## SnSiO4 in I4_1/a
PBEsol results
single-crystal elastic constant C33: 220.1 GPa
single-crystal elastic constant C44: 53.64 GPa
ν (Hill average): 0.339
polycrystalline longitudinal sound velocity: 7.136 km/s
shear sound speed (polycrystalline): 3.522 km/s
elastic Debye temperature θ_D: 550.5 K

## Ti2RhCu in P4mm
PBEsol results
single-crystal elastic constant C33: 223.1 GPa
single-crystal elastic constant C44: 94.53 GPa
orientationally averaged unscreened plasma frequency: 3.609 eV
free-carrier plasma energy in the ab plane: 3.683 eV
Drude plasma frequency for light polarized along c: 3.457 eV
(ρλ)_avg over directions: 11.73 10⁻¹⁶ Ω m²

## AlInN2 in R-3m
PBEsol results
single-crystal elastic constant C33: 470.1 GPa
single-crystal elastic constant C44: 121.1 GPa
ν (Hill average): 0.241
polycrystalline longitudinal sound velocity: 7.628 km/s
shear sound speed (polycrystalline): 4.458 km/s
elastic Debye temperature θ_D: 674.3 K

## Pb3Se2Te in P-3m1
PBEsol results
single-crystal elastic constant C33: 71.69 GPa
single-crystal elastic constant C44: 46.92 GPa
ν (Hill average): 0.259
polycrystalline longitudinal sound velocity: 3.264 km/s
shear sound speed (polycrystalline): 1.862 km/s
elastic Debye temperature θ_D: 198.3 K

## Na2PtH4 in I4/mmm, +1% isotropic strain within the (001) plane
PBEsol results
single-crystal elastic constant C33: 46.50 GPa
single-crystal elastic constant C44: 9.79 GPa
E_strain: 0.278 meV per atom
mean biaxial stress (tension positive): 0.528 GPa
ν (Hill average): 0.268
polycrystalline longitudinal sound velocity: 3.020 km/s

## TaZr2TiN4 in P4/mmm
PBEsol results
single-crystal elastic constant C33: 619.6 GPa
single-crystal elastic constant C44: 132.3 GPa
ν (Hill average): 0.259
polycrystalline longitudinal sound velocity: 7.650 km/s
shear sound speed (polycrystalline): 4.361 km/s
elastic Debye temperature θ_D: 651.2 K

## wurtzite GaN in P63mc, -3% biaxial strain in the (0001) plane
PBEsol results
single-crystal elastic constant C33: 450.9 GPa
single-crystal elastic constant C44: 84.99 GPa
E_strain: 30.95 meV per atom
ν (Hill average): 0.296
polycrystalline longitudinal sound velocity: 7.623 km/s
shear sound speed (polycrystalline): 4.107 km/s
experiment: unstrained GaN (P63mc): C44 105 GPa (single crystal, 300 K), Poisson's ratio 0.255 (isotropic average of measured elastic constants), longitudinal speed of sound 7.799 km/s (single crystal, average of measured single-crystal elastic constants), transverse speed of sound 4.444 km/s (single crystal, average of measured single-crystal elastic constants); unstrained GaN (wurtzite, P63mc): C33 379 GPa

## carborundum in P3m1, -0.75% isotropic strain within the (0001) plane
PBEsol results
single-crystal elastic constant C33: 513.5 GPa
single-crystal elastic constant C44: 128.8 GPa
E_strain: 2.265 meV per atom
mean biaxial stress (tension positive): -4.293 GPa
ν (Hill average): 0.191
polycrystalline longitudinal sound velocity: 11.86 km/s
experiment: unstrained SiC (phase not stated): longitudinal speed of sound 12000 m/s (ceramic, sintered); unstrained SiC (α, P63mc): Poisson's ratio 0.16 (ceramic, 1% voids, 3.177 g/cm3)

## LaMgBN in P4/nmm
r2SCAN results
single-crystal elastic constant C33: 252.8 GPa
single-crystal elastic constant C44: 56.31 GPa
ν (Hill average): 0.250

## cristobalite-type boron orthophosphate in I-4, +0.5% isotropic strain within the (001) plane
PBEsol results
single-crystal elastic constant C33: 156.0 GPa
single-crystal elastic constant C44: 60.70 GPa
E_strain: 0.078 meV per atom
mean biaxial stress (tension positive): 0.409 GPa
ν (Hill average): 0.107
polycrystalline longitudinal sound velocity: 7.027 km/s

## MoWC2 in P-3m1
PBEsol results
single-crystal elastic constant C33: 860.4 GPa
single-crystal elastic constant C44: 329.1 GPa
ν (Hill average): 0.238
polycrystalline longitudinal sound velocity: 7.605 km/s
shear sound speed (polycrystalline): 4.461 km/s
elastic Debye temperature θ_D: 675.9 K

## LaRhGa3 in I4mm
PBEsol results
single-crystal elastic constant C33: 143.3 GPa
single-crystal elastic constant C44: 34.35 GPa
orientationally averaged unscreened plasma frequency: 4.902 eV
free-carrier plasma energy in the ab plane: 5.318 eV
Drude plasma frequency for light polarized along c: 3.941 eV
(ρλ)_avg over directions: 11.53 10⁻¹⁶ Ω m²